Calculations on hemimorphite (Zn₄Si₂O₇(OH)₂·H₂O) with HSE06+D3 yield a theoretical bandgap of 5.26 eV. Calculations on Cs₂CuCl₄ (cesium tetrachlorocuprate) (space group Pnma) with HSE06+D3 yield a theoretical bandgap of 2.55 eV. Calculations on Na₃WO₄Cl (space group P4/nmm) (at the r²SCAN equilibrium geometry) with HISS yield a theoretical bandgap of 7.06 eV. Calculations on half-Heusler hafnium nickel tin with BLYP yield a theoretical bandgap of 0.39 eV. In experiments on it, the band gap is 0.22 eV (half-Heusler, approximate, undoped). Calculations on Rb3Nb2AsSe11 (space group Cc) (on the r2SCAN+rVV10 structure) with G0W0 from HSE06 yield a theoretical bandgap of 2.58 eV. With r2SCAN+rVV10, we obtain for TiS₃ (titanium trisulfide) (space group P2₁/m) a theoretical bandgap of 0.48 eV. As measured, it has a band gap of 1.3 eV. With B3LYP, we obtain for YPtSb (yttrium platinum antimonide) (space group F4̄3m) (at the r²SCAN equilibrium geometry) a theoretical bandgap of 0.98 eV. When it is measured, the band gap is 0.16 eV (high-temperature resistivity). Calculations on cesium silver antimony chloride double perovskite (structure relaxed with r2SCAN+rVV10) with HISS yield a theoretical bandgap of 2.56 eV. Calculations on antifluorite potassium selenide (space group Fm3̄m) with GGA-PBEsol yield a theoretical bandgap of 2.12 eV. Calculations on KF (space group Fm-3m) with r2SCAN+D4 yield a theoretical bandgap of 6.95 eV. Measurements on it find a band gap of 11.0 eV (rock-salt, approximate). With RPBE, we obtain for otavite (cadmium carbonate) a theoretical bandgap of 2.53 eV. Calculations on YCd₄O(BO₃)₃ (space group Cm) (at the r²SCAN equilibrium geometry) with G0W0 from r2SCAN yield a theoretical bandgap of 4.35 eV. With PBEsol+DMFT at 600 K with a fixed double counting, paramagnetic, we obtain for sulvanite (Cu₃VS₄) (at the r²SCAN equilibrium geometry) a theoretical bandgap of 0.90 eV. In experiments on Cu3VS4 (P-43m), the band gap is 1.55 eV (powder, optical spectroscopy). Calculations on K₂CuNbS₄ (space group Fddd) with B3LYP yield a theoretical bandgap of 3.41 eV. Calculations on cotunnite (lead chloride) (space group Pnma) (structure relaxed with r2SCAN+rVV10) with QSGW with the vertex yield a theoretical bandgap of 6.05 eV. As measured, it has a band gap of 4.88 eV (orthorhombic, 298 K). Calculations on CsCl-type cesium bromide (space group Pm3̄m) (structure relaxed with r2SCAN+rVV10) with DD-RSH-CAM with spin-orbit coupling yield a theoretical bandgap of 7.32 eV. In experiments on CsBr (Pm-3m), the band gap is 7.3 eV.